Calculated properties

Formula  Symmetry  System  Functional  Remark  Result  experiment
monoclinic CuTeSeCl  P2_1/c  -  r²SCAN+rVV10  -  formation energy per atom -0.40 eV/atom  -
tetragonal HfMg  P4/nmm  (001)-oriented surface  RPBE  on (001), nearest to Mg  dissociative adsorption barrier of gas-phase H2O (RPBE) 0.07 eV; dissociation barrier of adsorbed H2O (RPBE) 0.45 eV; RPBE energy of the H2O dissociation transition state relative to the gas-phase molecule and clean surface 0.069 eV  -
orthorhombic AlRh3Mg2  Cmmm  -  DFT (r2SCAN)  -  atomic volume 14.1 Å^3/atom  -
orthorhombic Al2GeTe  Pmc2_1  -  r²SCAN+rVV10  -  formation energy per atom -0.24 eV/atom  -
tetragonal ZrSi15S32  I-4  -  B3LYP  -  computed band-gap energy 3.72 eV  -
InGaO3  R-3  -  hybrid DFT (HSE06)  -  computed band-gap energy 3.42 eV  InGaO3 (β-Ga2O3 type, C2/m): band gap = 3.3 eV (approximate)
rhombohedral CaGeF6  R-3  -  DFT (r2SCAN)  -  formation energy per atom -3.30 eV/atom  -
trigonal BiSb2  P-3m1  V_{Bi} (q = 0), under bismuth-rich conditions  r²SCAN+rVV10  -  defect formation enthalpy ΔHf 1.26 eV  -
Sc4C3  I-43d  -  DFT-PBEsol  -  atomic volume 13.0 Å^3/atom  -
orthorhombic TiGdO3  -  -  hybrid DFT (HSE06)  -  computed band-gap energy 2.06 eV  -
Bi14WO24  P1  Ti on Bi's site  the study of a defect (r²SCAN, along one configuration coordinate)  -  defect luminescence FWHM at 300 K 0.62 eV; Huang–Rhys parameter S of the defect center 14.5  -
rhombohedral SiAs2Se4  R-3m  -  rev-vdW-DF2  -  atomic volume 22.2 Å^3/atom  -
orthorhombic Cr2NiO4  Imma  -  r²SCAN+U  -  shear modulus G 65 GPa; modulus of elasticity 175 GPa  -
tetragonal Sn3TiGa8Mg4N16  I-4m2  -  r²SCANh  -  atomic volume 12.3 Å^3/atom  -
tetragonal Zr2Ba3O6  I4/mmm  -  DFT (r2SCAN)  -  formation energy per atom -3.17 eV/atom  -
tetragonal Be2TeSe  I-42d  (110)-oriented surface  band alignment in G0W0 (on r²SCAN's bands)  -  IP (G0W0) 6.77 eV; G0W0 electron affinity 3.19 eV  -
orthorhombic Sc2Ba2O5  Pbam  -  DFT (r2SCAN)  -  separation between the self-trapped electron level and the bottom of the conduction band 1.75 eV; electron self-trapping energy 0.22 eV; depth of the self-trapped electron level on Ba 0.00 eV  -
tetragonal La2CaSb2  I4/mmm  -  r²SCAN+rVV10  -  formation energy per atom -1.24 eV/atom  -
MgHf2Ni9  R-3m  -  DFT (r2SCAN)  -  ρ 10.18 g/cm3; energy above the convex hull of competing phases 59 meV per atom; atomization energy per atom 5.01 eV/atom; D(EF) 0.65 per eV per atom  -
Fe4Co  I4/mmm  (110) surface  DFT (r2SCAN)  -  E_surf 2.64 J/m²  -
orthorhombic Ni2Ge  -  (100)-oriented surface  DFT (r2SCAN)  on (100), C next to Ni, O to Ge and Ni  r2SCAN activation energy for dissociation of adsorbed CO2 1.18 eV; r2SCAN activation energy for CO2 dissociation from the gas phase 0.831 eV; EFS(CO2 dissociation, adjacent fragments, r²SCAN) -0.48 eV; r2SCAN transition-state energy for CO2 dissociation 0.83 eV  -
rhombohedral InGe6Se8  R-3  -  r²SCAN+rVV10  -  shear modulus G 14 GPa; modulus of elasticity 35 GPa  -
monoclinic WIn15Se16S8  Cm  -  hybrid DFT (HSE06)  -  computed band-gap energy 1.24 eV  -
CrTaO4  I41md  -  hybrid DFT (HSE06)  -  computed Eg^dir 4.04 eV  CrTaO4 (alloy, P42/mnm): band gap = 2.82 eV (UV-vis diffuse reflectance)